Calculated properties

Q: What does PBEsol give for the (001) face of AlVO4 (aluminum vanadate) (C2/m) (film thickness 6.0 Å)?
A: The calculated E_g (direct) is 2.523 eV.

Task: estimate the HSE12s result for the (110) face of CsCl2 (I4/mmm) (film thickness 10.0 Å).
Answer: calculated E_g (direct) 4.161 eV

Q: What does evGW0@r²SCAN give for AlAsSiS (P3m1)?
A: The calculated E_g (direct) is 3.161 eV.

Task: estimate the HSE06 result for the (010) face of GaCdCuS3 (Cm) (film thickness 3.8 Å).
Answer: calculated E_g (direct) 2.793 eV

Task: estimate the HSE06 result for the (110) face of ZnLiNaSe2 (C2/m) (film thickness 7.6 Å).
Answer: calculated E_g (direct) 3.219 eV

Task: estimate the HSE06 result for the (010) face of ZnHg2SeTe2 (Cm) (film thickness 4.4 Å).
Answer: calculated E_g (direct) 2.305 eV

Q: What does HSE06 give for the (100) surface of Ca2AsH (P4/nmm) (10.9 Å film)?
A: The calculated E_g (direct) is 2.038 eV.

Q: What does N12-SX give for the (100) face of Ca2MgSbBi (Cmc2_1) (film thickness 9.4 Å)?
A: The calculated E_g (direct) is 0.758 eV.

Q: What does HSE06 give for the (010) surface of Ba2GeO2Te2 (P21/m) (12.8 Å film)?
A: The calculated E_g (direct) is 2.147 eV.

Q: What does PBEsol give for the (11-20) face of ordered In0.75Al0.25Sb (P3m1) (film thickness 9.1 Å)?
A: The calculated E_g (direct) is 1.216 eV.

Task: estimate the HSE06 result for GaCuSTe (Cc).
Answer: calculated E_g (direct) 1.712 eV

Measurements on bulk CuInS2 (I-42d) find a band gap of 1.39 eV (powder, diffuse reflectance).
Q: What does HSE06 give for the (010) surface of CuInS2 (Pna21) (11.6 Å film)?
A: The calculated E_g (direct) is 1.773 eV.

In experiments on bulk LuVO4 (I41/amd), the band gap is 3.76 eV (optical absorption).
Q: What does r²SCAN+D3(BJ)-ATM give for the (100) face of zircon lutetium orthovanadate (film thickness 10.5 Å)?
A: The calculated E_g (direct) is 3.340 eV.

Task: estimate the HSE06 result for the (100) face of SrRbCl2Br (P4/mbm) (film thickness 3.8 Å).
Answer: calculated E_g (direct) 5.126 eV

Task: estimate the HSE12 result for the (010) face of SrZrO3 (strontium zirconate) (C2/c) (film thickness 10.0 Å).
Answer: calculated E_g (direct) 4.554 eV

Q: What does r²SCAN+rVV10 give for the (010) face of Al2InScN4 (C2/m) (film thickness 6.1 Å)?
A: The calculated E_g (direct) is 0.858 eV.

In the lab, GeS (Pnma) shows a smallest direct gap of 1.6 eV (single crystal, room-temperature absorption).
Q: What does v2-sregTM give for GeS (germanium monosulfide) (P6_3mc) (remark: doubtful: the gap is so narrow that the bands may be crossed or inverted)?
A: The calculated E_g (direct) is 1.165 eV.

Q: What does HSE06 give for the (11-20) face of Ni2La2AsP (P-6m2) (film thickness 6.1 Å)?
A: The calculated E_g (direct) is 0.573 eV.

Task: estimate the HSE06 result for the (110) face of CdMg2N2 (I4/mmm) (film thickness 4.4 Å).
Answer: calculated E_g (direct) 1.492 eV

Task: estimate the HSE06 result for the (10-10) surface of Li4BaBi2 (R-3m) (5.6 Å film) (remark: doubtful: the cells may differ in a second way, such as a distortion that only some of them made, so their differences needn't come from the stated change).
Answer: calculated E_g (direct) 0.938 eV

Q: What does r²SCAN-L give for InSn2SbTe5 (Cmc2_1)?
A: The calculated E_g (direct) is 1.074 eV.

Task: estimate the rev-vdW-DF2 result for a sheet of WReS4 (P-1) (1 layer) (remark: doubtful: the gap is so narrow that the bands may be crossed or inverted).
Answer: calculated E_g (direct) 0.271 eV

Task: estimate the HISS result for the (11-20) face of InBaLiCl6 (P312) (film thickness 13.1 Å).
Answer: calculated E_g (direct) 5.104 eV

Task: estimate the GW (G₀W₀@r²SCAN) result for the (11-20) face of Ge3SeTe2 (P3m1) (film thickness 6.1 Å).
Answer: calculated E_g (direct) 1.645 eV